Simulation summary

We ran rigid-ion Morse (force field) on triclinic Si3GeO8 in P1, #1 (remark: doubtful) and found that its maximum zone-centre phonon frequency ω_max of the modelled cell is 1072 cm^-1.

We ran r²SCAN on tetragonal MgCu2HfTe4 in I-42m, #121 (-3% biaxial strain in the (001) plane) and found that its average volume per atom is 29.2 Å³ per atom.

When orthorhombic SrNiSi3 in Fmm2, #42 is calculated with GGA-PBEsol, the average volume per atom is 16.7 Å³ per atom.

We ran PET-OMAD-S (machine-learned potential) on Ir4Bi4TeSe3 in R3 and found that its lowest optical-branch frequency at the BZ center (negative for an imaginary mode) is 72.15 cm^-1.

When rhombohedral CaLa2ZrO6 in R-3, #148 is calculated with MACE-MPA-0 (machine-learned potential) (remark: without LO-TO splitting), the top zone-centre optical mode is 630 cm^-1.

When rhombohedral Rb4AgH5 in R-3m, #166 (on the lattice of Rb4KH5) is calculated with GGA-PBEsol (remark: without LO-TO splitting), the top zone-centre optical mode is 689 cm^-1.

As measured, As2O3 (phase not stated) at ambient pressure has a band gap of 4.0 eV. We ran mTASK on trigonal arsenic(III) oxide in P31c, #159 (at 10 GPa) and found that its calculated energy gap is 3.41 eV.

When trigonal Rh3Zn2Sb in P-3m1, #164 is calculated with r²SCAN, the average volume per atom is 14.5 Å³ per atom.

When cubic Cs2KIrO6 in Fm-3m, #225 is calculated with GGA-PBEsol, the isotropic shear modulus μ (Hill approximation) is 20.17 GPa, the modulus of elasticity (Hill average) is 51.88 GPa, the elastic stiffness c11 is 82.85 GPa, the elastic stiffness c12 is 19.11 GPa and the elastic stiffness c44 is 14.73 GPa.

We ran PET-OMAD-S (machine-learned potential) on orthorhombic TaNbV in Imma, #74 and found that its E_form is 0.07 eV per atom.

We ran LAK on rhombohedral KNaSn2Br6 in R3, #146 (remark: doubtful: it includes the strain energy of another functional's geometry) and found that its E_form is -1.40 eV per atom.

We ran r²SCAN on trigonal BaLaAu2Sn2 in P-3m1, #164 (+0.5% uniaxial strain along [0001]) and found that its lattice constant a is 4.818 Å, its lattice constant c is 8.652 Å, its volumetric mass density is 8.664 g cm⁻³, its average nearest-neighbor distance is 3.022 Å, its shortest center-to-vertex distance in the Ba coordination polyhedron is 3.682 Å and its longest Ba–neighbour distance in the first coordination sphere is 4.326 Å.

Experimentally, PdCu3 (Pm-3m) has a volume of 12.56 Å³/atom (diffraction). When L12 PdCu3 is calculated with GGA-PBEsol, the average volume per atom is 12.3 Å³ per atom.

We ran GGA-PBEsol on Sr3Au2Mg2P4 in P-3m1 and found that its elastic stiffness c44 is 39.66 GPa, its isotropic Poisson ratio (VRH) is 0.234, its longitudinal wave speed c_L in a polycrystal is 4.700 km s⁻¹, its transverse acoustic velocity v_T in polycrystalline form is 2.769 km s⁻¹ and its elastic Debye temperature θ_D is 323.2 K.

When monoclinic Al3BN2P2 in Cm, #8 (on the lattice of Al3BN2As2) is calculated with HSE03, the calculated direct band gap is 1.066 eV.

When tetragonal YSc2InP in P4/mmm, #123 is calculated with SevenNet-l3i5 (machine-learned potential), the maximum zone-centre phonon frequency ω_max of the modelled cell is 489.0 cm^-1.

When trigonal AgC2N3 in P3121 (+6.75% shear strain between [0001] and [11-20]) is calculated with HSE, the calculated direct band gap is 4.570 eV.

When cubic MgYAuGa in F-43m, #216 (+2% uniaxial strain along [110]) is calculated with DFT-LDA, the energy relative to the unstrained structure is 2.298 meV per atom and the uniaxial stress (+ tensile, − compressive) is 1.820 GPa.

We ran r²SCAN on trigonal GeSi5 in P3m1, #156 (-0.75% biaxial strain in the (0001) plane) and found that its energy relative to the unstrained structure is 1.681 meV per atom and its average in-plane stress (tensile positive) is -1.737 GPa.

When trigonal Zr3S2Se4 in P3m1, #156 is calculated with DFT-LDA (remark: doubtful: the gap is so narrow that the bands may be inverted), the directionally averaged hole effective mass (harmonic mean) is 0.250 m_e.

When rhombohedral Ga5NP3As in R3m, #160 is calculated with r²SCAN, the E_form is -0.35 eV per atom.

When Ti3Zr in P-6m2 is calculated with r²SCAN, the electronic density of states near the Fermi level (within about 0.2 eV) is 0.910 states/eV per atom, the average electron speed at the Fermi level is 2.625 10⁵ m/s, the direction-averaged Drude plasma frequency is 3.297 eV, the ab-plane unscreened plasma frequency is 3.609 eV, the unscreened plasma frequency along c is 2.560 eV and the orientation-averaged ρλ product is 15.56 10⁻¹⁶ Ω m².

When Ta3CrMo2Co3Pt3 in P-1 is calculated with r²SCAN (remark: doubtful), the average volume per atom is 14.6 Å³ per atom.

We ran PET-OMat-S (machine-learned potential) on Ti4GeSiC2 in P-6m2 and found that its average volume per atom is 13.2 Å³ per atom.

We ran MACE-MPA-0 (machine-learned potential) on Pb2HgSnSe4 in P2/m and found that its average volume per atom is 27.8 Å³ per atom.

When tetragonal BaPb3O4 in I4mm, #107 (+1.5% uniaxial strain along [100], other dimensions held) is calculated with GGA-PBEsol (remark: without LO-TO splitting), the top zone-centre optical mode is 444 cm^-1.

When tetragonal YNbS4 in I4_1/a, #88 is calculated with r²SCAN, the lowest optical-branch frequency at the BZ center (negative for an imaginary mode) is 64.85 cm^-1.

We ran PET-OMAD-S (machine-learned potential) on trigonal SrMg5Bi4 in P-3m1, #164 and found that its average volume per atom is 29.4 Å³ per atom.

When BiAsSe in C2/m (at 0.5 GPa) is calculated with r2SCAN+D3(BJ), the calculated energy gap is 0.00 eV.

Measurements on Mn3SnN (Pm-3m) find an ordered moment of 2.5 μB (powder, for Mn, 250 K, neutron diffraction). We ran PBEsol+SOC on antiperovskite Mn3SnN and found that its electronic density of states near the Fermi level (within about 0.4 eV) is 1.109 states/eV per atom, its highest spin magnetic moment among all atomic sites is 3.006 μB and its maximum absolute site-resolved orbital moment m_orb is 0.035 μB.

When monoclinic Ag2CS3 in P2_1/m, #11 is calculated with HSEsol, the calculated energy gap is 0.65 eV.

When rhombohedral BaLiCu2 in R3m, #160 is calculated with HSE, the average volume per atom is 24.2 Å³ per atom.